Within GGA-PBEsol, V2Cu5Pd (C222) (remark: not the ground state) is found to have a Poisson's ratio (Voigt–Reuss–Hill average) of 0.350, a polycrystalline P-wave velocity of 5.296 km/s, a shear sound speed (polycrystalline) of 2.547 km/s and a ΘD (elastic) of 368.9 K.

Within GGA-PBEsol, cubic CaAlNi4 (F-43m) is found to have a Poisson's ratio (Voigt–Reuss–Hill average) of 0.334, a polycrystalline P-wave velocity of 5.746 km/s, a shear sound speed (polycrystalline) of 2.866 km/s and a ΘD (elastic) of 405.3 K.

Within GGA-PBEsol, orthorhombic TiTaB2 (Amm2) is found to have a Poisson's ratio (Voigt–Reuss–Hill average) of 0.182, a polycrystalline P-wave velocity of 7.473 km/s, a shear sound speed (polycrystalline) of 4.660 km/s and a ΘD (elastic) of 693.5 K.

cubic HfZr3C (Pm-3m) was studied in r²SCAN, where its Poisson's ratio (Voigt–Reuss–Hill average) equals 0.301, its polycrystalline P-wave velocity equals 5.243 km/s, its shear sound speed (polycrystalline) equals 2.800 km/s and its ΘD (elastic) equals 345.0 K.

Within GGA-PBEsol, cubic La3SnO (Pm-3m) is found to have a Poisson's ratio (Voigt–Reuss–Hill average) of 0.283, a polycrystalline P-wave velocity of 4.209 km/s, a shear sound speed (polycrystalline) of 2.316 km/s and a ΘD (elastic) of 263.4 K.

Within vdW-DF2, Cs2HgSe (Fm-3m) is found to have a Poisson's ratio (Voigt–Reuss–Hill average) of 0.332, a polycrystalline P-wave velocity of 2.282 km/s, a shear sound speed (polycrystalline) of 1.145 km/s and a ΘD (elastic) of 109.2 K.

Within GGA-PBEsol, cubic LiTiRhSi (F-43m) is found to have a Poisson's ratio (Voigt–Reuss–Hill average) of 0.267, a polycrystalline P-wave velocity of 6.945 km/s, a shear sound speed (polycrystalline) of 3.913 km/s and a ΘD (elastic) of 553.0 K.

orthorhombic NbVW2 (Cmmm) was studied in GGA-PBEsol, where its Poisson's ratio (Voigt–Reuss–Hill average) equals 0.334, its polycrystalline P-wave velocity equals 5.255 km/s, its shear sound speed (polycrystalline) equals 2.626 km/s and its ΘD (elastic) equals 352.6 K.

Within GGA-PBEsol, orthorhombic SrCaGa2 (Amm2) is found to have a Poisson's ratio (Voigt–Reuss–Hill average) of 0.233, a polycrystalline P-wave velocity of 3.930 km/s, a shear sound speed (polycrystalline) of 2.319 km/s and a ΘD (elastic) of 254.3 K.

Within GGA-PBEsol, cubic Ag3AsSe4 (P-43m) is found to have a Poisson's ratio (Voigt–Reuss–Hill average) of 0.415, a polycrystalline P-wave velocity of 3.499 km/s, a shear sound speed (polycrystalline) of 1.331 km/s and a ΘD (elastic) of 153.2 K.

Within GGA-PBEsol, half-Heusler LuNiSb (P = 8 GPa) is found to have a Poisson's ratio (Voigt–Reuss–Hill average) of 0.262, a polycrystalline P-wave velocity of 4.840 km/s, a shear sound speed (polycrystalline) of 2.749 km/s and a ΘD (elastic) of 344.2 K. Measurements on LuNiSb (F-43m) at ambient pressure find a longitudinal speed of sound of 4.5 km/s (polycrystal, 295 K, ultrasonic pulse measurement) and a transverse speed of sound of 2.585 km/s (polycrystal, 295 K, ultrasonic pulse measurement).

cubic Ba2YAuO6 (Fm-3m) was studied in optPBE-vdW, where its Poisson's ratio (Voigt–Reuss–Hill average) equals 0.260, its polycrystalline P-wave velocity equals 5.590 km/s, its shear sound speed (polycrystalline) equals 3.186 km/s and its ΘD (elastic) equals 425.6 K.